Calculated properties

* Ni12AlSi3 (P4/mmm), +4.5% uniaxial strain along [001], other dimensions held: HSE06 calculated bandgap 0.00 eV
* CdSc2SnO6 (R3): QSGW calculated bandgap 5.37 eV
* AlNi2V (No. 123), +1% biaxial strain in the (001) plane: HISS calculated bandgap 0.00 eV; vs experimental value: unstrained AlNi2V (Heusler, Fm-3m): band gap = 0 eV (a metal, no gap)
* dicobalt diphosphate (No. 14): HSE06 calculated bandgap 4.76 eV
* AgSc3CdMg (No. 139), +2% biaxial strain in the (110) plane: HSE06 calculated bandgap 0.00 eV
* Ta5Se4 (No. 87): HSE06 calculated bandgap 0.00 eV
* PNO2F6 (No. 12), at 2 GPa: DD-PBE0 calculated bandgap 9.76 eV
* C10H12N2O8S2 (No. 2): HSE06+D3 calculated bandgap 5.16 eV
* InAg2Sc3 (No. 123), on the lattice of Sc3Zn2In: BEEF-vdW calculated bandgap 0.00 eV
* C12H12Cl4AuN2 (No. 2), at 2 GPa: r2SCAN calculated bandgap 0.00 eV
* Al3In2P4Sb (No. 8): HSE06 calculated bandgap 1.77 eV
* GaNbZr (No. 139): HSE06 calculated bandgap 0.00 eV
* NiBaSe3 (No. 194): HISS (remark: doubtful) calculated bandgap 0.31 eV
* AgAuHf (No. 107): optB86b-vdW+SOC calculated bandgap 0.00 eV
* bismuth orthoniobate (No. 15), +1.5% biaxial strain in the (010) plane, other dimensions held: PBEsol calculated bandgap 2.60 eV; vs experimental value: unstrained BiNbO4 (Pnna): band gap = 3.08 eV (powder, diffuse reflectance)
* Cu3SrBa2As3 (No. 155), R32 order with 58% unlike pairs: PBEsol calculated bandgap 0.00 eV
* Al4Au2PtPdSr2 (No. 38), on the lattice of Ca2PdPtAu2Al4: HSE03+SOC calculated bandgap 0.00 eV
* AlCd4Hf5 (No. 123), +1% biaxial strain in the (001) plane: vdW-DF2 calculated bandgap 0.00 eV
* VZr2Hf3N6 (No. 156), +2% biaxial strain in the (0001) plane, other dimensions held: HSE06 calculated bandgap 0.00 eV
* K3SF (No. 221): WC calculated bandgap 2.48 eV
* Sc3InB2N6 (Amm2): r2SCAN calculated bandgap 0.00 eV
* Zn5Cd3S4Se4 (No. 156): DD-PBE0 calculated bandgap 1.86 eV
* NaKPo (No. 129): Hartree-Fock calculated bandgap 7.04 eV
* Be2KF5 (No. 5): r2SCANh calculated bandgap 9.11 eV
* W2S2SeTe, two-dimensional structure: LDA calculated bandgap 1.45 eV
* Cu3AsTe4 (Pmn21), +0.75% biaxial strain in the (001) plane: HSE06 calculated bandgap 0.00 eV
* AlCoMnTa (No. 216), +0.8% biaxial strain in the (110) plane: GAM (remark: doubtful: the gap is so narrow that the bands may be crossed or inverted) calculated bandgap 0.03 eV
* delafossite CuYO2 (No. 166), +3% biaxial strain in the (0001) plane, other dimensions held: HSE06 calculated bandgap 3.94 eV; vs experimental value: unstrained CuYO2 (phase not stated): optical gap = 3.5 eV
* Hg2CdS2Se (No. 36): MS2 calculated bandgap 0.16 eV
* strontium nitride iodide (No. 166): rev-vdW-DF2 calculated bandgap 1.84 eV
* δ-Al3Pd2, -2% uniaxial strain along [1-100]: TM calculated bandgap 0.00 eV
* B11 TiAu (P4/nmm), -0.8% uniaxial strain along [001]: LDA calculated bandgap 0.00 eV